Within MACE-MPA-0 (machine-learned potential), Fe3GaTl2 [No. 123] is found to have a mean atomic volume of 16.7 A^3/atom.
Within DFT (r2SCAN), Co4Ga3Al [R-3m] (at 1.5 GPa) is found to have a mean atomic volume of 11.4 A^3/atom.
In experiments on LaIrSi (P213) at ambient pressure, the volume is 21.47 Å³/atom (diffraction). LaIrSi [P213] (at 0.5 GPa) was studied in DFT (PBEsol), where its mean atomic volume equals 21.4 A^3/atom.
Ba2Pt3HgSn4 [P-4m2] was studied in DFT-LDA, where its mean atomic volume equals 23.8 A^3/atom.
Within OFR2, BaO4PtTl2 [No. 119] is found to have a mean atomic volume of 17.2 A^3/atom.
HSSc [No. 187] was studied in TM, where its mean atomic volume equals 12.3 A^3/atom.
Within PET-MAD-S 1.6 (machine-learned potential), Tl2Ga2SeTe3 [Fmm2] is found to have a mean atomic volume of 30.6 A^3/atom.
Within DFT (r2SCAN), Br2GeI2Rb2 [No. 139] (-1% (001) biaxial strain) is found to have a mean atomic volume of 39.0 A^3/atom.
Within DFT (r2SCAN), As3Bi3Nb4Ta2 [No. 8] (-3% (100) biaxial strain) is found to have a mean atomic volume of 19.7 A^3/atom.
As2In3P [No. 164] was studied in DFT (PBEsol), where its mean atomic volume equals 21.8 A^3/atom.
Within EAM (force field), Al2Fe3Ti [No. 123] is found to have a mean atomic volume of 13.8 A^3/atom.
In the lab, MoGe2 (Pnma) shows a volume of 15.65 Å³/atom (diffraction). C11b molybdenum digermanide was studied in PET-OMat-S (machine-learned potential), where its mean atomic volume equals 15.4 A^3/atom.